First-principles data

CsGdZnTe3 (Cmcm, No. 63); r2SCAN+rVV10; calculated lowest direct bandgap 1.79 eV [experiment: band gap 2.13 eV (single crystal, single-crystal optical absorption)]
Ag2PdO2 (Immm, No. 71), on the r2SCAN structure; DD-RSH-CAM with spin-orbit coupling; calculated lowest direct bandgap 2.35 eV
Ba3Ho2P4S16 (Pbcn, No. 60); LDA (remark: 4f levels left out); calculated lowest direct bandgap 2.19 eV
xenotime YPO4 (I41/amd); HSE06; calculated lowest direct bandgap 8.04 eV [experiment: band gap 8.1 eV]